Calculations on ordered Sr0.25Ca0.75Po (space group Pm-3m, No. 221) with LAK yield a formation energy from the elements of -1.44 eV per atom.

Calculations on Zn2ScPN4 (space group I-4, No. 82) with r²SCAN yield a CBM effective mass of 0.46 m0.

Calculations on BaCa2Sn (space group Cmcm, No. 63) (biaxial ε_∥ = +1.6%, (001) plane) with r²SCAN+D3(BJ)-ATM+SOC yield a density of states within about 0.2 eV of the Fermi energy of 0.299 states/eV per atom, a strain energy of 2.514 meV/atom and an average in-plane stress (tensile positive) of 0.490 GPa.

With r²SCAN, we obtain for Ca3SiO (space group Imma) (-4.5% biaxial strain in the (010) plane) a unit-cell parameter a of 6.351 Å, a cell parameter along the b axis of 9.604 Å, a c lattice constant of 6.375 Å, a calculated density of 2.807 g/cm^3, a mean distance to the closest neighbouring atom of 2.440 Å and a d_min(Si–first shell) of 3.023 Å. In experiments on Ca3SiO (Imma), a = 6.668, b = 9.43, c = 6.668 Å (single crystal, 295 K, single-crystal XRD, on the paper's own axes).

Calculations on YbZn (space group Pm-3m) (on the lattice of YbPt) with r²SCAN (remark: doubtful: the average over energy may be far from the value at the Fermi level itself, and can even change the other way) yield a density of states within about 0.2 eV of the Fermi energy of 1.258 states/eV per atom.

Calculations on PdPt4Ni3 (space group I4/mmm) (+1% biaxial strain in the (110) plane) with EAM (force field) yield a volume per atom of 13.3 Å3/atom.

With r²SCAN, we obtain for SrPd5Ge2 (space group Immm, No. 71) (biaxial ε_∥ = +2.4%, (001) plane) a maximum first-shell Sr–neighbour separation r_max of 4.076 Å and a strain along the (001) plane normal of -2.449 %.

Calculations on Nb2MoAu2 (space group I4/mmm, No. 139) with LDA yield a density of states within about 0.2 eV of the Fermi energy of 0.561 states/eV per atom.

With PET-OMat-S (machine-learned potential), we obtain for RuRhP (space group F-43m, No. 216) a bulk modulus K of 240 GPa.

Calculations on zinc-blende HgSe (space group F-43m) (+3.6% shear strain between [110] and [001]) with GGA-PBEsol yield a strain energy of 2.546 meV/atom and a stress in shear of 0.793 GPa.

With GGA-PBEsol, we obtain for Zr3Co2Ga3 (space group P-62m, No. 189) a density of states within about 0.2 eV of the Fermi energy of 0.584 states/eV per atom.

With SevenNet-0 (machine-learned potential), we obtain for Na2Ge4O9 (space group Pca21) (remark: without LO-TO splitting) a highest Γ-point phonon frequency of 823 cm^-1.